Calculated properties

Compound & Space group & System & Functional & Remark & Result & lab value \\
\hline
Ga$_{2}$AlBAs$_{4}$ & #156 & uniaxial [1$\bar{1}$00] strain of -4.5%, laterally clamped & PBEsol & without LO-TO splitting & ω$_{max}$(Γ) 614 1/cm & - \\
cadmium gallate & #160 & shear strain of +3% between the [1$\bar{1}$00] and [0001] directions & HSE06@PBE & - & computed band gap E$_{g}$ 2.98 eV & unstrained CdGa2O4 (Fd-3m): band gap 3.5 eV (powder, diffuse reflectance) \\
B$_{3}$N$_{2}$P & #44 & -1.6% strain applied along the [100] axis & LDA & - & computed band gap E$_{g}$ 0.25 eV & - \\
L12 WCo$_{3}$ & - & - & PBE & - & net magnetization 0.17 μ_B/atom & - \\
ZnHgTe2 & P-4m2 & - & PBEsol & - & mean atomic volume 31.2 Å3/atom & - \\
Co$_{2}$Ni & #129 & - & EAM (force field) & - & lowest optical-branch frequency at the BZ center (negative for an imaginary mode) 104.2 1/cm & - \\
LaSc$_{2}$FeO$_{6}$ & #155 & - & PBE & - & theoretical density 4.932 g/cm^3; average nearest-neighbor distance ⟨d$_{NN}$⟩ 2.021 Å; cell parameter a 5.571 Å; unit-cell edge length c 14.30 Å; average of the 3 shortest interatomic distances from the Fe site 1.916 Å & - \\
In$_{5}$GaBi$_{6}$ & #115 & - & LDA & - & formation energy from the elements 0.00 eV per atom & - \\
PbMgSSe & R3m & at 4 GPa & RPBE & - & mean atomic volume 27.3 Å3/atom & - \\
GeSi$_{5}$C$_{5}$Sn & #6 & -2% (001) biaxial strain & PET-MAD-S 1.6 (machine-learned potential) & - & mean atomic volume 12.1 Å3/atom & - \\
SiSbAsO$_{7}$ & #173 & +2.4% (11$\bar{2}$0) biaxial strain & r2SCAN+D4 & - & electron band mass 0.51 m₀ & - \\
CoPd$_{3}$GeSi$_{3}$ & #6 & - & PET-OMat-S (machine-learned potential) & - & mean atomic volume 14.6 Å3/atom & - \\
Nb$_{3}$WO$_{8}$ & #12 & +0.75% strain applied along the [010] axis & SevenNet-0 (machine-learned potential) & doubtful: it relaxed to a cell whose proportions differ from the given one's by over 8% & mean atomic volume 12.5 Å3/atom & - \\
ordered Cd$_{0.25}$Zn$_{0.75}$S & #215 & - & PBEsol & - & VRH shear modulus G 28.67 GPa; VRH-averaged elastic modulus E 76.15 GPa; C$_{11}$ 97.01 GPa; C$_{12}$ 62.18 GPa; C$_{44}$ 40.05 GPa & - \\
B2 NiAl & Pm-3m & - & PBE & - & theoretical density 5.876 g/cm^3; average nearest-neighbor distance ⟨d$_{NN}$⟩ 2.505 Å; cell parameter a 2.893 Å; closest interatomic contact involving nickel 2.505 Å & density 5850 kg/m³, or 5.85 g/cm³, a = 2.882 Å (B2) \\
HfW$_{2}$TiSi$_{4}$ & #6 & +0.5% (001) biaxial strain & PBE & - & N(E) within ~0.2 eV of E$_{F}$ 0.329 states/eV per atom & - \\